- I2Mo (Cmce): MS2 lattice constant a 16.906 Å, unit cell dimension b 12.724 Å, c 12.714 Å; vs experimental value: a = 15.803, b = 12.562, c = 12.562 Å (diffraction, on the paper's own axes)
- Rh2VSn (I4/mmm): vdW-DF-cx lattice constant a 4.027 Å, c 7.339 Å; vs experimental value: a = 4.062, c = 7.291 Å (diffraction)
- RbCoF3 (Pm-3m): HSEsol lattice constant a 4.080 Å; vs experimental value: a = 4.141 Å
- ferroelectric P2S6Sn2: OFR2 lattice constant a 6.531 Å, unit cell dimension b 7.483 Å, c 11.456 Å, lattice parameter β 123.99 degrees; vs experimental value: a = 6.523 Å (293 K, X-ray powder diffraction, on the paper's own axes)
- Ba2O15P5Rb (Pc): r2SCAN+D3 lattice constant a 8.664 Å, unit cell dimension b 7.289 Å, c 13.835 Å, lattice parameter β 128.42 degrees
- wurtzite CuH: r2SCAN+D3 lattice constant a 2.807 Å, c 4.502 Å; vs experimental value: a = 2.89, c = 4.61 Å (wurtzite, X-ray and neutron diffraction)
- CrB-type NbB (Cmcm): optB86b-vdW lattice constant a 3.297 Å, unit cell dimension b 8.731 Å, c 3.165 Å; vs experimental value: a = 3.298, b = 8.724, c = 3.166 Å (diffraction, on the paper's own axes)
- MnSO4 (Cmcm): PBE lattice constant a 5.336 Å, unit cell dimension b 8.199 Å, c 6.917 Å; vs experimental value: a = 5.267, b = 8.046, c = 6.848 Å (diffraction, on the paper's own axes)
- rocksalt CaSe (Fm-3m): PBE lattice constant a 5.958 Å; vs experimental value: a = 5.91 Å (host lattice for dilute Eu2+ doping)
- skutterudite As3Co (Im-3): HSE06+D3 lattice constant a 8.057 Å; vs experimental value: a = 8.206 Å (skutterudite, 298 K)
- RbC8 (Fddd): optB86b-vdW lattice constant a 4.967 Å, unit cell dimension b 8.604 Å, c 22.375 Å; vs experimental value: a = 4.926, b = 8.532, c = 22.471 Å (X-ray diffraction, on the paper's own axes)
- GaY (Cmcm): HSE06+D3 lattice constant a 4.279 Å, unit cell dimension b 10.696 Å, c 4.008 Å; vs experimental value: a = 4.302, b = 10.86, c = 4.073 Å (on the paper's own axes)
- double perovskite CaO6Sr2W (P21/c): r2SCAN0 lattice constant a 5.735 Å, unit cell dimension b 5.844 Å, c 9.982 Å, lattice parameter β 125.23 degrees; vs experimental value: a = 5.77, b = 5.854 Å (powder X-ray diffraction, on the paper's own axes)
- WOF4 (P-1): RPBE (remark: it relaxed far from the starting structure) lattice constant a 6.095 Å, unit cell dimension b 9.739 Å, c 9.778 Å, lattice angle α 110.04 degrees, lattice parameter β 89.33 degrees, γ 89.69 degrees
- GdO4V (I41/amd): PBE0 lattice constant a 7.220 Å, c 6.325 Å; vs experimental value: a = 7.18, c = 6.3 Å (ZrSiO4 type)
- HKO (P21/c): revPBE+D3 lattice constant a 5.667 Å, unit cell dimension b 3.966 Å, c 7.953 Å, lattice parameter β 110.82 degrees; vs experimental value: a = 5.947 Å (77 K, neutron powder diffraction, on the paper's own axes)
- MnO3Si clinopyroxene: PBE+U lattice constant a 9.711 Å, unit cell dimension b 9.410 Å, c 5.434 Å, lattice parameter β 101.73 degrees
- AlB2-type B2Mn: revPBE+D3 lattice constant a 2.974 Å, c 2.889 Å; vs experimental value: a = 3.007, c = 3.037 Å (AlB2 type)
- B3Cd4O10Y (Cm): rVV10 lattice constant a 8.009 Å, unit cell dimension b 15.921 Å, c 3.526 Å, lattice parameter β 99.89 degrees
- RbAuI3 (C2/m): rev-vdW-DF2 lattice constant a 13.281 Å, unit cell dimension b 7.918 Å, c 8.636 Å, lattice parameter β 118.25 degrees; vs experimental value: a = 13.447, b = 7.873, c = 8.767 Å (single crystal, 200 K, single-crystal X-ray diffraction, on the paper's own axes)
- Bi2O2Se (I4/mmm): B3LYP lattice constant a 3.933 Å, c 12.561 Å; vs experimental value: a = 3.88, c = 12.16 Å (tetragonal layered)
- GdFeO3-type BaS3Zr: r²SCAN lattice constant a 7.140 Å, unit cell dimension b 10.044 Å, c 7.043 Å; vs experimental value: a = 7.076, b = 9.991, c = 7.027 Å (single crystal, 296 K, single-crystal X-ray diffraction, on the paper's own axes)
- kyawthuite (BiO4Sb): r²SCAN lattice constant a 12.056 Å, unit cell dimension b 4.917 Å, c 5.507 Å, lattice parameter β 104.96 degrees; vs experimental value: b = 4.878 Å (single crystal, single-crystal XRD, on the paper's own axes)
- I5Nb (P-1): r²SCAN lattice constant a 7.263 Å, unit cell dimension b 7.844 Å, c 10.595 Å, lattice angle α 109.22 degrees, lattice parameter β 91.12 degrees, γ 116.05 degrees; vs experimental value: a = 7.591, b = 10.322, c = 6.977 Å (X-ray diffraction, on the paper's own axes)
- spinel Ga2O4Zn: optB88-vdW lattice constant a 8.421 Å; vs experimental value: a = 8.323 Å (spinel)
- CaCuP2O7 (P21/c): revPBE+D3 lattice constant a 5.254 Å, unit cell dimension b 8.059 Å, c 13.258 Å, lattice parameter β 112.39 degrees
- RuSe2 (Pa-3): SCAN lattice constant a 5.948 Å; vs experimental value: a = 5.942 Å (powder, 300 K, synchrotron X-ray diffraction)
- HfO3Sr (Pnma): PBE lattice constant a 5.846 Å, unit cell dimension b 8.225 Å, c 5.806 Å; vs experimental value: a = 5.765, b = 8.134, c = 5.752 Å (powder, neutron diffraction, on the paper's own axes)
- C15 Ir2La: r2SCAN0 lattice constant a 7.656 Å; vs experimental value: a = 7.686 Å (C15 Cu2Mg type)
- C-type O3Sc2: B3LYP lattice constant a 9.895 Å; vs experimental value: a = 9.81 Å (diffraction)
- Heusler AlPd2Zr (Fm-3m): LAK lattice constant a 6.517 Å; vs experimental value: a = 6.39 Å (L2_1, polycrystal, powder XRD Rietveld)
- ClMoNa3O4 (P4/nmm): r²SCAN lattice constant a 7.456 Å, c 5.304 Å; vs experimental value: a = 7.494, c = 5.341 Å (296 K, diffraction)